Relaxed structures from a DFT study of interstitial Ta in ZrSiO4 (I41/amd)

They can include metastable forms and reference structures, such as a clean host or a free molecule. Learned potentials proposed many of the starting structures, and made any amorphous part.

A periodic cell (O64Si16TaZr16, charge -1), relaxed in r2SCAN with forces of up to 0.45 eV/Å left:
97
Lattice="6.6226 -6.6226 5.988 6.6226 6.6226 5.988 -6.6226 -6.6226 5.988" pbc="T T T"
O -1.174 -1.651 2.656
O 1.259 -1.594 2.669
Si 0.031 -1.539 3.722
Zr 3.352 1.626 3.711
O 3.453 -2.76 4.072
O 3.33 -0.39 4.174
O -0.029 -2.699 4.817
O 0.015 -0.323 4.779
Zr -0.203 -4.725 5.193
Si 3.336 -1.627 5.217
O -2.218 -4.976 5.631
O 1.995 -4.33 5.564
O -4.599 -4.995 5.656
O 4.61 -4.782 5.707
O 2.135 1.665 5.653
O 4.589 1.661 5.672
O 4.545 -1.664 6.289
O 2.107 -1.618 6.279
Si 3.301 -5.138 6.71
Si -3.393 -4.983 6.725
Zr 6.629 -1.674 6.708
Zr 0.016 -1.605 6.731
Si 3.352 1.648 6.728
Zr 6.68 4.964 6.744
O 0.164 -6.097 7.033
O 6.692 -3.737 7.144
O 6.616 -6.186 7.187
O -0.109 -3.662 7.205
O 6.613 0.411 7.159
O 6.776 2.854 7.202
O -3.323 -6.207 7.781
O -3.334 -3.765 7.788
O 3.278 -3.834 7.812
O 3.342 0.418 7.789
O 3.313 2.88 7.789
O 3.68 -6.194 8.013
Zr -3.283 -8.289 8.21
Si 0.049 -4.928 8.198
Si 6.661 -4.942 8.231
Zr 3.303 -1.746 8.185
Si 6.663 1.609 8.248
Zr 3.377 -8.269 8.282
O -1.167 -8.184 8.613
O 1.264 -8.211 8.611
O 5.38 -1.756 8.582
O -1.206 -1.618 8.651
O 1.229 -1.645 8.65
O 7.823 -1.646 8.672
O 5.38 1.761 9.233
O -1.18 -5.054 9.253
O 1.255 -4.969 9.277
O 7.898 -4.955 9.284
O 5.488 -4.844 9.348
O 7.829 1.411 9.396
Si 0.048 -8.242 9.694
Zr 3.384 -4.979 9.721
Si 0.009 -1.653 9.723
Si 6.552 -1.692 9.687
Zr 3.292 1.623 9.697
Zr 10.006 1.757 9.849
O 3.324 -9.508 10.142
O 10.06 -2.962 10.126
O 3.317 -2.881 10.134
O 9.988 -0.572 10.069
O 3.331 -0.451 10.126
O 3.323 -7.083 10.197
O 0.04 -9.476 10.743
O 6.312 -0.483 10.748
O 0.042 -7.052 10.794
O 0.015 -2.892 10.778
O 6.661 -2.868 10.799
O -0.007 -0.448 10.81
Zr -0.027 -11.578 11.211
Si 3.321 -8.308 11.238
Zr 0.052 -4.976 11.214
Zr 6.662 -4.921 11.229
Si 10.091 -1.774 11.2
Si 3.315 -1.663 11.197
Ta 8.38 0.215 11.36
O 2.115 -5.003 11.636
O 4.56 -4.939 11.673
O 8.765 -1.749 12.202
O 2.098 -8.324 12.298
O 4.544 -8.289 12.298
O 4.505 -1.715 12.303
O 11.233 -1.74 12.316
O 2.09 -1.636 12.259
Si 3.32 -4.977 12.733
Zr 6.578 -1.661 12.694
O 6.65 -6.166 13.14
O 6.652 -3.729 13.155
O 3.325 -6.211 13.771
O 3.249 -3.729 13.764
Zr 3.324 -8.289 14.181
Si 6.648 -4.955 14.214
O 5.45 -4.967 15.289
O 7.874 -4.969 15.266

A periodic cell (O64Si16TaZr16, charge -3), relaxed in r2SCAN:
97
Lattice="6.6226 -6.6226 5.988 6.6226 6.6226 5.988 -6.6226 -6.6226 5.988" pbc="T T T"
O 1.166 -1.895 2.73
O -1.297 -1.783 2.737
Si -0.057 -1.722 3.758
Zr 3.206 1.709 3.929
O 3.284 -0.409 4.121
O 3.324 -2.848 4.154
O -0.042 -0.454 4.762
O 0.008 -2.893 4.872
Zr 0.207 -4.969 5.233
Si 3.312 -1.625 5.203
O 4.559 -4.99 5.429
O -4.527 -4.915 5.546
O -1.952 -4.809 5.528
O 2.238 -4.962 5.655
O 4.525 1.622 5.814
O 2.069 1.673 5.779
O 4.529 -1.656 6.289
O 2.099 -1.539 6.276
Zr 0.04 -1.664 6.728
Zr 6.621 -1.657 6.719
Si 3.528 -4.928 6.789
Si 3.294 1.659 6.843
Zr 6.71 5.016 6.801
O 0.2 -6.203 7.129
Si -2.2 -4.902 7.12
O 6.644 -3.857 7.139
O 0.286 -3.653 7.193
O 6.664 0.396 7.192
O 6.649 2.857 7.152
O -3.038 -6.3 7.408
O 6.358 -6.3 7.547
Ta -4.962 -5.392 7.488
O 3.105 -6.204 7.84
Si 5.513 -4.908 7.847
O -3.333 -3.855 7.827
O 3.03 -3.652 7.772
O 3.305 0.427 7.881
O 3.305 2.899 7.864
Zr 3.29 -8.253 8.247
Zr -3.401 -8.221 8.168
Si -0.216 -4.926 8.179
Zr 3.274 -1.663 8.239
Si 6.64 1.65 8.226
O -1.233 -8.181 8.631
O 5.41 -1.72 8.631
O 7.849 -1.701 8.637
O 1.205 -8.304 8.667
O -1.216 -1.658 8.677
O 1.214 -1.54 8.694
O 1.074 -4.957 9.313
O 7.866 1.646 9.303
O 5.424 1.651 9.269
O 7.838 -4.91 9.424
O 5.265 -4.815 9.439
O -1.246 -4.999 9.539
Si -0.031 -8.226 9.706
Zr 3.105 -4.969 9.734
Si 6.63 -1.674 9.708
Zr 9.977 1.686 9.708
Si 0 -1.627 9.765
Zr 3.354 1.67 9.811
O 3.304 -2.893 10.095
O 9.917 -0.434 10.121
O 3.266 -9.48 10.162
O 3.293 -7.049 10.212
O 9.978 -2.826 10.181
O 3.356 -0.454 10.206
O 6.64 -0.427 10.745
O -0.043 -9.451 10.774
O 0.023 -7.06 10.835
O 6.666 -2.857 10.795
O -0.016 -2.849 10.814
O 0.027 -0.411 10.848
Zr 0.103 -11.537 11.042
Zr 6.582 -4.952 11.145
Si 3.304 -8.297 11.249
Zr -0.044 -4.942 11.249
Si 3.368 -1.722 11.209
Si 9.964 -1.602 11.249
O 2.068 -4.974 11.652
O 4.51 -4.971 11.686
O 2.143 -1.892 12.235
O 4.607 -1.788 12.231
O 2.086 -8.323 12.32
O 4.525 -8.341 12.326
O 8.728 -1.679 12.287
O 11.166 -1.557 12.327
Si 3.294 -4.97 12.729
Zr 6.642 -1.629 12.711
O 6.628 -6.196 13.077
O 6.628 -3.724 13.093
O 3.272 -6.225 13.764
O 3.284 -3.764 13.804
Si 6.641 -4.964 14.114
Zr 3.314 -8.278 14.238
O 5.41 -5 15.145
O 7.865 -4.949 15.181

A periodic cell (O64Si16TaZr16, charge +4, atomic moments summing to 0.8 μB), relaxed in r2SCAN with forces of up to 0.15 eV/Å left:
97
Lattice="6.6226 -6.6226 5.988 6.6226 6.6226 5.988 -6.6226 -6.6226 5.988" pbc="T T T"
O 1.202 -1.674 2.624
O -1.238 -1.667 2.721
Si 0.019 -1.677 3.774
Zr 3.151 1.524 3.787
O 3.289 -2.865 4.172
O 3.267 -0.473 4.199
O 0.055 -0.426 4.807
O 0.009 -2.872 4.885
Zr -0.005 -5.009 5.11
Si 3.265 -1.688 5.275
O 4.505 -4.959 5.633
O 4.548 1.718 5.586
O -2.053 -4.959 5.66
O -4.52 -4.91 5.677
O 2.04 -4.888 5.659
O 2.088 1.668 5.657
O 4.52 -1.666 6.284
O 2.061 -1.671 6.352
Si -3.282 -4.962 6.717
Si 3.286 -4.945 6.705
Zr 6.584 -1.714 6.703
Zr -0.02 -1.546 6.736
Si 3.341 1.698 6.704
Zr 6.442 5.023 6.879
O 0.088 -6.2 7.009
O 6.585 -3.761 7.125
O 6.617 2.891 7.08
O 6.644 -6.192 7.187
O 6.663 0.43 7.152
O -0.179 -3.674 7.577
O -3.42 -6.184 7.793
O 3.297 -6.184 7.753
O -3.102 -3.718 7.829
O 3.291 -3.739 7.788
O 3.362 0.466 7.752
O 3.308 2.911 7.776
Zr 3.243 -8.255 8.219
Si 0.144 -5.184 8.209
Si 6.602 -4.95 8.221
Zr 3.377 -1.628 8.176
Si 6.624 1.694 8.186
Zr -3.268 -8.248 8.327
O -1.411 -1.48 8.497
O 1.184 -8.26 8.612
O 5.426 -1.663 8.577
O 7.831 -1.729 8.632
O -1.228 -8.255 8.653
O 1.293 -1.565 8.751
O -1.157 -5.269 9.248
Ta -1.482 -3.248 9.155
O 1.277 -5.117 9.321
O 5.403 -5.001 9.295
O 7.808 -4.87 9.297
O 5.406 1.706 9.254
O 7.835 1.695 9.264
Si -0.001 -8.319 9.71
Zr 3.365 -4.956 9.676
Si 6.598 -1.684 9.688
Zr 3.308 1.696 9.686
Zr 9.931 1.716 9.729
O 3.262 -9.48 10.109
O 3.28 -7.03 10.097
O 3.485 -2.86 10.064
O 10.046 -2.799 10.146
O 3.428 -0.389 10.088
O 9.82 -0.361 10.11
Si 0.774 -1.572 10.246
O -0.122 -2.972 10.552
O 6.573 -0.451 10.727
O -0.003 -9.531 10.773
O -0.003 -7.123 10.815
O 6.549 -2.871 10.793
O -0.163 -0.442 10.854
Si 3.397 -1.637 11.103
Zr -0.021 -11.588 11.219
Si 3.297 -8.25 11.151
Zr 6.599 -4.951 11.224
Si 9.883 -1.537 11.21
Zr 0.083 -5.136 11.286
O 4.539 -4.91 11.638
O 2.103 -4.84 11.602
O 1.799 -1.713 11.604
O 2.062 -8.222 12.23
O 4.509 -8.21 12.212
O 8.655 -1.661 12.241
O 11.094 -1.6 12.302
O 4.376 -1.601 12.359
Si 3.311 -4.808 12.675
Zr 6.592 -1.695 12.671
O 6.617 -6.16 13.122
O 6.624 -3.737 13.149
O 3.253 -6.026 13.743
O 3.257 -3.611 13.754
Zr 3.142 -7.994 14.041
Si 6.614 -4.961 14.224
O 7.83 -5.027 15.3
O 5.373 -4.934 15.263

A periodic cell (O64Si16TaZr16, charge +2, atomic moments summing to 0.8 μB), relaxed in r2SCAN with forces of up to 0.37 eV/Å left:
97
Lattice="6.6226 -6.6226 5.988 6.6226 6.6226 5.988 -6.6226 -6.6226 5.988" pbc="T T T"
Ta 1.731 0.084 1.88
O -1.274 -1.745 2.681
O 1.16 -1.745 2.691
Si -0.089 -1.694 3.773
Zr 3.408 1.719 3.751
O 3.138 -0.447 4.031
O 3.375 -2.894 4.191
O -0.017 -2.888 4.843
O -0.035 -0.413 4.769
Zr 0.033 -4.973 5.219
Si 3.265 -1.625 5.205
O -2.11 -4.838 5.514
O 2.09 1.64 5.595
O 4.536 1.62 5.65
O 2.088 -4.961 5.665
O 4.512 -4.996 5.653
O -4.639 -5.207 6.174
O 2.06 -1.648 6.288
O 4.508 -1.54 6.25
Si 3.298 -4.959 6.744
Si -3.11 -4.892 6.733
Zr 6.606 -1.612 6.718
Si 3.291 1.647 6.69
Zr 6.524 4.881 6.701
Zr -0.022 -1.651 6.755
O -0.014 -6.171 7.143
O 6.44 -3.7 7.115
O 6.653 0.429 7.149
O 6.649 2.844 7.125
O -0.02 -3.742 7.162
O 6.328 -6.166 7.311
O -2.842 -6.186 7.721
O 3.32 -6.166 7.827
O -3.181 -3.732 7.837
O 3.322 -3.725 7.794
O 3.281 0.442 7.781
O 3.295 2.872 7.759
Zr -3.114 -8.481 8.239
Zr 3.295 -8.26 8.231
Si 0.012 -4.961 8.226
Zr 3.292 -1.654 8.215
Si 6.66 1.644 8.213
Si 6.375 -4.804 8.259
O 7.819 -1.68 8.642
O -1.12 -8.3 8.661
O 1.269 -8.254 8.655
O 5.375 -1.663 8.663
O -1.223 -1.621 8.68
O 1.217 -1.621 8.659
O 7.774 -4.929 9.15
O 5.422 1.656 9.246
O 1.231 -4.971 9.291
O -1.167 -4.93 9.347
O 7.851 1.653 9.312
O 5.314 -4.811 9.426
Zr 3.379 1.668 9.605
Si 0.078 -8.282 9.741
Si 6.61 -1.662 9.727
Si 0.005 -1.626 9.739
Zr 9.93 1.623 9.737
Zr 3.255 -4.967 9.771
O 3.234 -9.537 10.165
O 3.322 -7.072 10.163
O 3.212 -2.854 10.174
O 9.904 -2.861 10.156
O 3.335 -0.389 10.181
O 9.912 -0.433 10.153
O 0.054 -9.507 10.802
O 0.034 -7.058 10.797
O 0.018 -2.865 10.796
O 6.673 -2.888 10.799
O 6.601 -0.436 10.792
O 0.01 -0.426 10.854
Zr -0.074 -11.561 11.219
Si 3.296 -8.3 11.226
Zr 0.017 -4.974 11.214
Si 3.341 -1.632 11.227
Si 9.9 -1.644 11.222
Zr 6.59 -4.952 11.299
O 2.089 -5.011 11.652
O 4.532 -4.99 11.702
O 2.083 -8.315 12.31
O 4.527 -8.296 12.291
O 4.586 -1.782 12.258
O 11.112 -1.66 12.291
O 8.699 -1.625 12.299
O 2.151 -1.531 12.379
Si 3.298 -5.041 12.731
Zr 6.656 -1.649 12.718
O 6.661 -6.178 13.172
O 6.688 -3.749 13.182
O 3.297 -6.241 13.806
O 3.265 -3.849 13.816
Zr 3.3 -8.267 14.223
Si 6.668 -4.969 14.26
O 5.419 -4.964 15.303
O 7.866 -4.979 15.384

A periodic cell (O168Si42TaZr42, charge +3), relaxed in r2SCAN:
253
Lattice="-13.2452 0 5.988 -6.6226 -13.2452 0 3.3113 3.3113 14.9701" pbc="T T T"
O -4.539 -8.299 0.325
Si -3.313 -4.948 0.743
O -6.754 -10.298 1.113
O -7.067 -12.732 1.228
O -9.937 -12.795 1.819
O -3.311 -6.171 1.813
O -3.318 -3.734 1.821
Si -6.823 -11.439 2.231
Si -6.627 -4.938 2.252
Zr -3.39 -1.65 2.256
O -7.846 -8.278 2.68
O -5.409 -8.293 2.656
O -1.273 -1.733 2.696
O -5.431 -1.635 2.668
O -12.03 -11.591 3.301
O -7.844 -4.962 3.323
O -5.403 -4.964 3.318
O -7.828 -11.434 3.446
Zr -9.972 -11.578 3.749
Si -6.618 -8.288 3.746
Zr -9.932 -4.994 3.734
Zr -3.316 -4.953 3.747
Si -6.64 -1.658 3.744
O -9.897 -2.889 4.147
O -9.954 -9.511 4.163
O -9.94 -7.072 4.166
O -3.325 -7.059 4.155
O -3.336 -2.866 4.164
O -3.297 -0.422 4.163
O -13.234 -9.524 4.798
O -6.553 -9.535 4.799
O -13.25 -7.091 4.803
O -6.627 -7.075 4.822
O -6.598 -2.88 4.809
O -6.627 -0.437 4.813
O -0.004 -0.381 4.767
Zr -13.211 -11.601 5.214
Si -9.939 -8.293 5.237
Zr -13.245 -5.039 5.217
Zr -6.619 -4.974 5.237
Si -9.785 -1.693 5.204
Si -3.278 -1.648 5.232
Zr -6.7 -11.58 5.362
O -15.303 -11.483 5.571
O -11.161 -11.6 5.663
O -8.74 -11.6 5.707
O -11.154 -4.985 5.657
O -8.713 -4.978 5.664
O -4.528 -4.973 5.659
O -2.091 -4.949 5.653
O -17.783 -11.631 5.837
O -15.348 -8.3 6.298
O -11.156 -8.299 6.311
O -8.71 -8.314 6.298
O -4.548 -8.26 6.315
O -11.047 -1.68 6.284
O -8.625 -1.748 6.321
O -2.047 -1.653 6.287
O -4.489 -1.64 6.309
Si -16.371 -11.463 6.73
Zr -13.248 -8.325 6.727
Zr -6.628 -8.262 6.747
Si -9.935 -5.009 6.727
Si -3.308 -4.963 6.731
Zr -13.504 -1.909 6.743
Zr -6.536 -1.676 6.732
Si -9.965 -11.603 6.764
Ta -11.744 0.051 7.031
O -13.263 -10.404 7.159
O -6.629 -10.379 7.191
O -13.254 -6.27 7.157
O -6.631 -6.189 7.16
O -13.213 -3.876 7.159
O -6.601 -3.753 7.158
O -6.64 0.415 7.155
O 0.004 0.44 7.187
O -9.767 0.384 7.652
O -9.96 -10.384 7.823
O -9.933 -6.216 7.805
O -3.309 -6.183 7.804
O -9.944 -3.784 7.81
O -3.306 -3.742 7.802
O -3.327 0.422 7.822
O -16.436 -10.354 7.858
Si -13.238 -11.619 8.235
Zr -9.946 -8.302 8.232
Zr -3.327 -8.269 8.221
Zr -16.556 -8.224 8.231
Si -13.24 -5.077 8.247
Si -6.62 -4.97 8.234
Zr -3.268 -1.661 8.242
Zr -9.756 -1.792 8.289
Si -0.002 1.652 8.279
O -12.065 -1.532 8.547
O -14.481 -8.296 8.658
O -12.038 -8.309 8.656
O -7.853 -8.281 8.652
O -5.413 -8.274 8.664
O -7.768 -1.681 8.675
O -5.353 -1.656 8.659
O -1.194 -1.65 8.654
O -18.564 -11.862 8.758
O -14.474 -11.631 9.305
O -12.034 -11.604 9.312
O -14.464 -5 9.305
O -12.018 -5.027 9.306
O -7.848 -4.956 9.299
O -5.404 -4.976 9.306
O -1.227 1.649 9.329
O 1.216 1.662 9.35
Si -13.258 -8.295 9.727
Si -6.639 -8.277 9.727
Zr -9.931 -5.019 9.745
Zr -3.312 -4.957 9.717
Si -13.263 -1.623 9.712
Si 0.022 -1.644 9.732
Zr -3.317 1.647 9.745
Zr -16.497 -11.559 9.758
Si -6.546 -1.658 9.751
O -9.95 -7.076 10.149
O -9.928 -0.446 10.089
O -16.602 -9.504 10.163
O -9.95 -9.51 10.155
O -3.302 -7.049 10.162
O -9.921 -2.878 10.152
O -3.295 -2.87 10.154
O -3.295 -0.435 10.159
O -13.272 -9.515 10.798
O -6.645 -9.492 10.807
O -13.258 -7.07 10.796
O -6.646 -7.057 10.8
O -13.16 -2.852 10.757
O -6.588 -2.876 10.812
O -6.595 -0.432 10.806
O 0.028 -0.427 10.807
Si -16.581 -8.269 11.227
Si -9.97 -8.292 11.222
Si -3.302 -8.275 11.215
Zr -13.243 -4.975 11.218
Zr -6.624 -4.962 11.225
Si -3.301 -1.652 11.23
Si -9.926 -1.637 11.216
Zr -6.614 1.652 11.244
Zr -0.006 1.664 11.254
O -17.807 -11.603 11.566
O -15.377 -11.589 11.637
O -11.153 -4.964 11.64
O -8.719 -4.972 11.643
O -4.533 -4.938 11.642
O -2.088 -4.935 11.635
O -4.544 1.656 11.649
O -2.103 1.665 11.66
O 2.11 1.779 11.748
O -15.357 -8.279 12.288
O -11.187 -8.28 12.29
O -8.754 -8.273 12.296
O -4.546 -8.285 12.281
O -11.15 -1.621 12.275
O -8.707 -1.628 12.28
O -4.524 -1.647 12.3
O -2.085 -1.646 12.304
Si -16.611 -11.587 12.707
Zr -13.27 -8.276 12.711
Zr -6.702 -8.264 12.695
Si -9.937 -4.957 12.719
Si -3.308 -4.904 12.697
Zr -13.219 -1.668 12.725
Zr -6.614 -1.656 12.729
Zr -0.001 -1.657 12.723
Si -3.329 1.67 12.724
O -13.278 -10.37 13.145
O -13.253 -6.18 13.134
O -6.627 -6.18 13.14
O -13.24 -3.741 13.128
O -6.636 -3.742 13.144
O -6.649 0.441 13.146
O -0.046 0.445 13.144
O -6.688 -10.351 13.154
O -16.619 -10.366 13.774
O -9.976 -10.356 13.79
O -9.947 -6.174 13.792
O -3.312 -6.138 13.76
O -9.934 -3.729 13.78
O -3.305 -3.712 13.795
O -9.984 0.446 13.783
O -3.34 0.452 13.797
Zr -3.477 -8.14 14.125
Zr -9.974 -8.266 14.21
Si -13.247 -4.961 14.207
Si -6.63 -4.96 14.215
Zr -9.925 -1.644 14.216
Zr -3.313 -1.618 14.218
Si -6.663 1.659 14.217
Si -0.115 1.665 14.205
O -14.487 -8.279 14.631
O -12.049 -8.279 14.637
O -7.892 -8.271 14.645
O -5.481 -8.245 14.587
O -12.012 -1.654 14.636
O -5.406 -1.651 14.644
O -7.847 -1.649 14.642
O -1.221 -1.644 14.645
O -14.463 -4.957 15.282
O -12.03 -4.956 15.283
O -7.845 -4.968 15.291
O -5.405 -4.948 15.284
O -7.879 1.657 15.296
O -5.447 1.661 15.295
O -1.307 1.668 15.292
O 1.085 1.659 15.293
Si -13.27 -8.281 15.697
Si -6.675 -8.271 15.707
Zr -9.939 -4.955 15.705
Zr -3.325 -4.882 15.712
Si -6.627 -1.655 15.713
Zr -9.949 1.67 15.737
Zr -3.366 1.672 15.712
O -16.538 -9.492 16.138
O -9.951 -9.493 16.129
O -9.94 -7.049 16.129
O -9.931 -2.861 16.133
O -3.312 -2.845 16.147
O -3.324 -0.411 16.15
O -9.944 -0.408 16.164
O -13.272 -9.493 16.788
O -13.262 -7.065 16.779
O -6.608 -7.06 16.786
O -13.237 -2.866 16.789
O -6.622 -2.874 16.79
O -6.637 -0.436 16.785
Si -9.935 -8.271 17.187
Zr -6.631 -4.961 17.208
Zr -13.249 -4.946 17.194
Si -9.936 -1.649 17.213
Zr -6.633 1.638 17.197
O -11.165 -4.988 17.634
O -8.719 -4.974 17.626
O -8.691 1.689 17.698
O -4.557 1.663 17.651
O -15.362 -8.282 18.333
O -11.154 -8.283 18.253
O -11.153 -1.676 18.29
O -8.717 -1.658 18.29
Zr -13.212 -8.265 18.626
Si -9.938 -4.993 18.695
Si -9.893 1.697 18.782
O -13.297 -6.214 19.14
O -13.251 -3.756 19.13
O -6.566 2.903 19.193
O -9.987 0.419 19.787
O -9.765 2.878 19.979
Si -13.259 -4.974 20.199
O -12.022 -1.643 20.634

A periodic cell (O168Si42TaZr42, charge +1), relaxed in r2SCAN with forces of up to 0.25 eV/Å left:
253
Lattice="-13.2452 0 5.988 -6.6226 -13.2452 0 3.3113 3.3113 14.9701" pbc="T T T"
O -4.528 -8.29 0.334
Si -3.308 -4.956 0.748
O -6.752 -10.332 1.139
O -7.113 -12.783 1.311
O -9.96 -12.793 1.829
O -3.299 -6.178 1.819
O -3.332 -3.743 1.824
Zr -3.352 -1.653 2.239
Si -6.898 -11.467 2.256
Si -6.621 -4.955 2.253
O -7.842 -8.284 2.684
O -5.405 -8.286 2.658
O -1.274 -1.742 2.684
O -5.421 -1.64 2.668
O -12.038 -11.584 3.307
O -7.839 -4.955 3.326
O -5.399 -4.974 3.321
O -7.918 -11.398 3.458
Si -6.613 -8.279 3.747
Zr -3.307 -4.958 3.748
Si -6.632 -1.655 3.746
Zr -9.988 -11.582 3.768
Zr -9.931 -4.971 3.751
O -9.97 -9.497 4.17
O -9.929 -7.06 4.17
O -3.312 -7.061 4.165
O -9.967 -2.864 4.171
O -3.333 -2.874 4.171
O -3.303 -0.427 4.172
O -13.208 -9.501 4.803
O -6.561 -9.514 4.808
O -13.247 -7.064 4.811
O -6.621 -7.064 4.821
O -6.589 -2.876 4.813
O -6.627 -0.427 4.811
O -0.045 -0.403 4.778
Zr -13.195 -11.584 5.212
Si -9.935 -8.28 5.242
Zr -13.239 -4.984 5.234
Zr -6.615 -4.964 5.244
Si -9.866 -1.656 5.241
Si -3.295 -1.653 5.239
Zr -6.661 -11.58 5.31
O -15.27 -11.394 5.514
O -11.143 -11.589 5.673
O -8.717 -11.602 5.716
O -11.147 -4.984 5.659
O -8.709 -4.963 5.669
O -4.522 -4.979 5.667
O -2.084 -4.965 5.662
O -17.74 -11.706 5.94
O -15.335 -8.291 6.297
O -11.149 -8.276 6.32
O -8.703 -8.305 6.3
O -4.532 -8.267 6.318
O -8.649 -1.751 6.296
O -2.065 -1.662 6.301
O -11.108 -1.581 6.32
O -4.506 -1.645 6.316
Si -16.286 -11.472 6.719
Zr -13.24 -8.283 6.733
Zr -6.617 -8.265 6.741
Si -9.932 -4.987 6.739
Si -3.302 -4.974 6.739
Zr -13.376 -1.714 6.672
Zr -6.575 -1.659 6.746
Si -9.938 -11.599 6.769
O -13.215 -3.781 7.146
O -13.247 -10.374 7.161
O -6.622 -10.376 7.166
O -13.248 -6.208 7.161
O -6.621 -6.187 7.165
O -6.588 -3.752 7.161
O -6.596 0.447 7.15
O 0.006 0.436 7.166
Ta -11.589 0.156 7.503
O -9.431 0.454 7.653
O -9.946 -10.376 7.825
O -16.434 -10.337 7.837
O -9.92 -6.213 7.803
O -3.302 -6.193 7.815
O -9.959 -3.785 7.824
O -3.298 -3.753 7.809
O -3.315 0.424 7.827
Si -13.213 -11.591 8.238
Zr -9.931 -8.291 8.235
Zr -3.31 -8.281 8.234
Zr -16.549 -8.239 8.244
Si -13.238 -4.986 8.231
Si -6.61 -4.966 8.238
Zr -3.274 -1.664 8.239
Si -0.002 1.653 8.246
Zr -9.79 -1.717 8.303
O -14.464 -8.277 8.659
O -12.024 -8.286 8.658
O -7.836 -8.282 8.654
O -5.397 -8.275 8.662
O -7.731 -1.663 8.661
O -5.329 -1.656 8.674
O -1.191 -1.66 8.652
O -12.06 -1.591 8.658
O -18.7 -11.69 9.043
O -14.414 -11.561 9.341
O -12 -11.597 9.309
O -14.461 -4.961 9.301
O -12.024 -4.986 9.31
O -7.833 -4.96 9.306
O -5.392 -4.976 9.311
O -1.22 1.652 9.311
O 1.217 1.657 9.308
Zr -16.49 -11.598 9.712
Si -13.243 -8.281 9.729
Si -6.62 -8.278 9.73
Zr -9.928 -4.985 9.731
Zr -3.305 -4.973 9.735
Si -13.306 -1.658 9.733
Si 0.022 -1.655 9.731
Zr -3.307 1.646 9.746
Si -6.539 -1.656 9.75
O -9.933 -7.067 10.149
O -16.584 -9.504 10.154
O -9.932 -9.505 10.158
O -3.276 -7.064 10.179
O -9.893 -2.894 10.191
O -3.284 -2.885 10.161
O -9.858 -0.443 10.159
O -3.279 -0.444 10.167
O -13.237 -9.495 10.807
O -6.622 -9.498 10.8
O -13.249 -7.059 10.8
O -6.621 -7.06 10.803
O -13.211 -2.867 10.802
O -6.575 -2.875 10.818
O -6.58 -0.434 10.817
O 0.014 -0.436 10.802
Si -16.564 -8.284 11.227
Si -9.941 -8.283 11.223
Si -3.285 -8.287 11.249
Zr -13.237 -4.974 11.222
Zr -6.617 -4.964 11.23
Si -9.904 -1.657 11.242
Si -3.29 -1.665 11.233
Zr -6.611 1.658 11.24
Zr -0.007 1.656 11.229
O -17.79 -11.611 11.588
O -15.348 -11.588 11.643
O -11.149 -4.97 11.647
O -2.086 -4.959 11.649
O 2.083 1.659 11.639
O -8.707 -4.977 11.651
O -4.525 -4.976 11.658
O -4.532 1.649 11.651
O -2.097 1.655 11.658
O -15.34 -8.286 12.293
O -11.161 -8.274 12.293
O -8.724 -8.276 12.296
O -4.521 -8.283 12.308
O -8.695 -1.656 12.32
O -4.51 -1.663 12.307
O -2.076 -1.665 12.309
O -11.144 -1.631 12.286
Si -16.585 -11.592 12.7
Zr -13.251 -8.278 12.713
Zr -6.643 -8.273 12.711
Si -9.93 -4.964 12.719
Si -3.302 -4.971 12.725
Zr -13.225 -1.664 12.724
Zr -6.603 -1.656 12.733
Zr 0.01 -1.655 12.727
Si -3.319 1.654 12.727
O -13.254 -10.369 13.15
O -6.656 -10.366 13.14
O -13.245 -6.187 13.144
O -6.626 -6.182 13.146
O -13.235 -3.746 13.145
O -0.034 0.437 13.14
O -6.619 -3.745 13.152
O -6.629 0.437 13.155
O -16.594 -10.371 13.776
O -9.96 -10.369 13.79
O -9.936 -6.18 13.793
O -3.286 -6.195 13.795
O -3.303 -3.751 13.8
O -9.932 -3.74 13.789
O -9.957 0.441 13.781
O -3.326 0.435 13.798
Zr -9.945 -8.276 14.204
Zr -3.388 -8.278 14.229
Si -13.24 -4.968 14.216
Si -6.622 -4.964 14.221
Zr -9.918 -1.65 14.222
Zr -3.302 -1.647 14.221
Si -6.639 1.657 14.221
Si -0.072 1.658 14.206
O -14.468 -8.284 14.634
O -12.029 -8.279 14.639
O -7.871 -8.279 14.638
O -5.456 -8.247 14.61
O -12.009 -1.656 14.641
O -1.217 -1.659 14.649
O -7.833 -1.652 14.657
O -5.394 -1.652 14.652
O -14.457 -4.966 15.293
O -12.024 -4.967 15.293
O -7.84 -4.962 15.293
O -5.402 -4.956 15.294
O -7.858 1.656 15.294
O -5.427 1.658 15.302
O -1.283 1.66 15.282
O 1.122 1.651 15.293
Si -13.25 -8.282 15.698
Si -6.66 -8.273 15.712
Zr -9.932 -4.962 15.71
Zr -3.316 -4.924 15.709
Si -6.613 -1.653 15.725
Zr -9.945 1.66 15.711
Zr -3.341 1.659 15.717
O -9.93 -9.499 16.124
O -9.92 -7.052 16.124
O -9.931 -2.87 16.138
O -3.313 -2.864 16.149
O -9.923 -0.428 16.144
O -3.312 -0.428 16.149
O -16.535 -9.499 16.152
O -13.256 -9.498 16.782
O -13.252 -7.065 16.779
O -6.626 -7.055 16.787
O -13.232 -2.875 16.79
O -6.61 -2.871 16.799
O -6.619 -0.432 16.798
Si -9.93 -8.276 17.18
Zr -13.248 -4.955 17.209
Zr -6.626 -4.96 17.216
Si -9.927 -1.653 17.213
Zr -6.636 1.647 17.218
O -11.16 -4.986 17.645
O -8.716 -4.954 17.627
O -8.714 1.683 17.652
O -4.55 1.651 17.653
O -11.153 -8.286 18.23
O -11.149 -1.664 18.283
O -8.708 -1.659 18.286
O -15.326 -8.302 18.351
Zr -13.208 -8.269 18.635
Si -9.93 -4.968 18.705
Si -9.95 1.659 18.701
O -13.306 -6.204 19.139
O -13.244 -3.754 19.134
O -6.57 2.91 19.174
O -9.96 0.422 19.753
O -9.989 2.872 19.789
Si -13.253 -4.972 20.205
O -12.022 -1.645 20.634
